Computed values

| crystal | space group | system | functional | result | experiment |
|---|---|---|---|---|---|
| α-Co | P6_3/mmc, hexagonal | - | SevenNet-0 (machine-learned potential) | elastic constant C44 68.47 GPa; Poisson's ratio (Hill average) 0.169; longitudinal speed of sound in a polycrystal 4.252 km/s; transverse speed of sound in a polycrystal 2.682 km/s; elastic Debye temperature 397.9 K | C44 = 78.3 GPa (hexagonal, single crystal, 293 K), Poisson's ratio = 0.32 (single crystal, Voigt-Reuss average of measured single-crystal constants), longitudinal speed of sound = 5730 m/s (hcp, 293 K), transverse speed of sound = 3.1 km/s (293 K), Debye temperature = 460 K (calorimetric, limit T to 0 K) |
| orthorhombic Al10NiCo3Ti2 | Amm2, orthorhombic | uniaxial strain ε = -0.8% along [010] | PBEsol | calculated band gap 0.0 eV | - |
| Ir4Zn3Si | I4/mmm | - | r2SCAN | volume 13 Å³/atom | - |
| monoclinic C30H18 | P2_1/c, monoclinic | at 2 GPa | HSE06+D3 | longest distance from C to its first shell of neighbours 1.454 Å; change in volume -10.48 % | - |
| orthorhombic TiGe3 | Cmcm, orthorhombic | - | r2SCAN | density of states within about 0.2 eV of the Fermi level 0.341 states/eV per atom | - |
| tetragonal CuBSeS | P-4, tetragonal | - | SCAN | mean electron mass 0.48 m_e | - |
| monoclinic Al2In3AsSb4 | C2, monoclinic | - | r2SCAN | volume 31 Å³/atom | - |
| HfSn2S3Se3 | R3 | - | r2SCAN+rVV10 | energy of formation -0.8 eV/atom | - |
| tetragonal MgSr4S5 | I4/mmm, tetragonal | - | PBEsol | hole mass (harmonic mean over directions) 0.571 m_e; shear modulus (Hill average) 35.18 GPa; Young's modulus (Hill average) 86.98 GPa; elastic constant C11 98.05 GPa; elastic constant C12 44.06 GPa | - |
| hexagonal MoN | P6_3/mmc, hexagonal | - | LDA | density of states within about 0.2 eV of the Fermi level 0.394 states/eV per atom | - |
| C5H5NO3S | P21/c | at 4 GPa | HSE06+D3(BJ) | calculated smallest direct gap 4.218 eV | - |
| LuCoAl4 | Cmcm | - | PBEsol+DMFT | calculated band gap 0.0 eV | - |